{"compound": "zinc-blende Sn0.5Ge0.5", "method": "SevenNet-l3i5 (machine-learned potential)", "volume [Å3/atom]": 28.9}
{"compound": "B11 AgTi", "space_group": "P4/nmm, #129", "system": "under 3 GPa pressure", "method": "EAM (force field)", "volume [Å3/atom]": 17.2, "measured": "AgTi (P4/mmm) at ambient pressure: volume = 17.17 Å³/atom (diffraction)"}
{"compound": "As2Sn2O7", "space_group": "Fd-3m", "method": "MACE-MPA-0 (machine-learned potential)", "remark": "without LO-TO splitting", "highest optical phonon frequency at Γ [cm⁻¹]": 732}
{"compound": "SrCaCu2O4", "space_group": "P4/mmm", "system": "+0.5% biaxial strain in the (001) plane", "method": "GGA-PBEsol", "volume [Å3/atom]": 12.3}
{"compound": "CdH2O4Sn", "space_group": "Pm, #6", "method": "LDA", "conduction-band effective mass [m₀]": 0.24}
{"compound": "BaCCd2Se", "space_group": "P3m1, #156", "system": "(0001)-plane biaxial strain: +1%", "method": "GGA-PBE", "a-axis length [Å]": 4.319, "c lattice constant [Å]": 7.648, "crystal density [g/cm³]": 6.091, "⟨d_NN⟩ [Å]": 2.607, "shortest Se–neighbor distance in the first coordination shell [Å]": 2.855, "d_max from Se to its first coordination shell [Å]": 2.855}
{"compound": "GeO4Te", "space_group": "Cmmm, #65", "system": "at the lattice parameters of SnTeO4", "method": "mBJ", "calculated lowest direct band-gap energy E_dir [eV]": 1.696}
{"compound": "Cs2LiInI6 (cesium lithium indium iodide)", "space_group": "P4/mmm, #123", "system": "under 2 GPa pressure", "method": "PBE+D3", "density of states within about 0.2 eV of the Fermi energy [states/eV per atom]": 0.182}